DFT results

DFT-r2SCAN predicts that AlB4N5 (R3m) (at 20 GPa) has an atomic volume of 6.4 Å^3/atom.

DFT-PBEsol predicts that InTe (Pnnm) has an atomic volume of 30.0 Å^3/atom. Experimentally, InTe (Fm-3m) has a volume of 29.22 Å³/atom (diffraction).

DFT-PBEsol predicts that tetragonal Ti$_4$WRu$_3$ (I4/mmm) has an atomic volume of 14.5 Å^3/atom.

BEEF-vdW predicts that HgPbS2 (Cm) has an atomic volume of 31.5 Å^3/atom.

DFT-HSE06 gives orthorhombic WGe$_5$C$_6$ (C222) (pressure: 3 GPa) an atomic volume of 12.1 Å^3/atom.

mBEEF gives tetragonal Zr$_2$RuIn (P4/mmm) an atomic volume of 19.7 Å^3/atom.

r2SCAN+D3(BJ) gives CuAuF4 (C2/m) an atomic volume of 13.3 Å^3/atom.

vdW-DF-cx gives orthorhombic TaNbN$_2$ (Pmma) an atomic volume of 10.6 Å^3/atom.

PET-MAD-S 1.6+D3(BJ) (machine-learned potential) predicts that MgBi2F8 (C2/m) has an atomic volume of 14.0 Å^3/atom.

PET-OMAD-S (machine-learned potential) predicts that orthorhombic Al$_4$As$_3$Sb (Pmm2) ((001) plane strained biaxially by +1%) has an atomic volume of 24.6 Å^3/atom.

MACE-MPA-0 (machine-learned potential) predicts that cubic Co$_3$NiAl$_4$ (Im$\bar{3}$m) has an atomic volume of 11.7 Å^3/atom.

DFT-HSE06 gives Ca8Cu3Ag (P422) an atomic volume of 30.5 Å^3/atom.

SevenNet-l3i5 (machine-learned potential) predicts that Ir2CuZn4 (Cmmm) has an atomic volume of 15.1 Å^3/atom.

PBEsol0+SOC gives rhombohedral Pb$_3$SnS$_4$ (R$\bar{3}$m) (pressure: 4 GPa) an atomic volume of 23.5 Å^3/atom.

r2SCAN+D3(BJ) gives 2H-SnS2 (P-3m1) an atomic volume of 23.0 Å^3/atom.

DFT-PBEsol predicts that Al4P3Sb (Amm2) (-1.2% uniaxial strain along [100]) has an atomic volume of 22.3 Å^3/atom.